Crystal, Space group, System, Functional, Remark, Result, experiment
B2 RuAl, Pm-3m, -, r²SCAN, -, volume 13.3 Å³ per atom, volume = 13.39 Å³/atom (diffraction)
Cd2MnZnTe4, Cm, -, MACE-MPA-0 (machine-learned potential), -, bulk modulus 38 GPa, -
ordered Ba0.5Sr0.5TiO3, Fm-3m, -1.2% (001) biaxial strain, MACE-MPA-0 (machine-learned potential), -, "energy relative to the unstrained cell 3.900 meV/atom; mean in-plane stress, positive in tension -4.199 GPa", -
scandium indium gallium oxide (ScInGa2O6), P-3m1, -2% (0001) biaxial strain, PET-MAD-S 1.6 (machine-learned potential), -, volume 11.0 Å³ per atom, -
titanium niobium iodide (TiNbI8), C2, -, MACE-MPA-0+D3(BJ) (machine-learned potential), without LO-TO splitting, highest zone-center phonon frequency 236 cm⁻¹, -
ordered MoS0.75SeTe0.25, Pm, -0.5% [010] uniaxial strain, PBE+D3(BJ), -, "energy relative to the unstrained cell 0.321 meV/atom; uniaxial stress, positive in tension -0.938 GPa", -
barium zirconium titanium oxide (Ba3ZrTi2O9), P4/mmm, -, r²SCAN, -, volume 13.5 Å³ per atom, -
yttrium scandium indium nitride (YSc2InN4), P4mm, at 5 GPa, revPBE, -, hole mass (harmonic mean over directions) 0.396 m_e, -
copper, Fm-3m, -, SevenNet-l3i5 (machine-learned potential), -, volume 11.8 Å³ per atom, "volume = 11.79 Å³/atom (293 K, diffraction)"
cesium gallium rhenium oxide (CsGaRe2O6), P4/mmm, "+3.38% shear, axes [100] and [001]", RPBE, -, density of states within about 0.2 eV of the Fermi level 0.560 states/eV per atom; spin polarisation near the Fermi level -20.73 %; largest spin moment on one atom 0.132 μB, -
ordered AlP0.125As0.875, Pm, -, MS2, doubtful: it includes the strain energy of another functional's geometry, formation energy -0.61 eV per atom, -
hcp ruthenium, -, "+1.12% shear, axes [0001] and [1-100]", MACE-MPA-0 (machine-learned potential), without LO-TO splitting, highest zone-center phonon frequency 203 cm⁻¹, -
Ti2V2Mn2FeCo, P4mm, -, AM05, doubtful: it includes the strain energy of another functional's geometry, formation energy -0.32 eV per atom, -
ordered Ta0.5Nb0.5P, Cc, -, GGA-PBEsol, -, energy relative to the Pc order -0.107 meV/atom, -
zinc chromite, Fd-3m, ferromagnetic (001) sheets with alternating magnetization, PBE+U, doubtful: it includes the strain energy of another functional's geometry, energy relative to the ferromagnetic start 22.91 meV per Cr atom, -
Al3PAs2, Imm2, -, PBE+D3, -, lowest optical phonon at the zone centre (negative if imaginary) 95.38 cm⁻¹, -
ScAsSe2Te, -, ultrathin sheet, HSE, -, calculated smallest direct gap 0.576 eV, -
NbRu intermetallic, R-3m, -, GGA-PBEsol, -, density of states within about 0.2 eV of the Fermi level 1.233 states/eV per atom; mean Fermi velocity 4.409 10⁵ m/s, -
ordered W0.75Mo0.25O3, P4, -, PBE0@PBE, -, calculated smallest direct gap 2.979 eV, -
Zr2NbAl9, C2/m, on the lattice of Ti2NbAl9, GGA-PBE, -, density of states within about 0.4 eV of the Fermi level 0.301 states/eV per atom, -
zirconium silicate, F-43m, -, AM05, -, lowest optical phonon at the zone centre (negative if imaginary) 53.12 cm⁻¹, -
In3AlP3Sb, Amm2, -, DFT-LDA, -, bulk modulus 66 GPa, -
Ta2MoGa intermetallic, Fm-3m, -, r2SCAN+SOC, -, formation energy -0.05 eV per atom, -
Ge2SSe, Pmn21, -, r²SCAN, -, calculated smallest direct gap 1.230 eV, "Ge2SSe (alloy, Pnma): smallest direct gap = 1.38 eV (polarised absorption and photoreflectance)"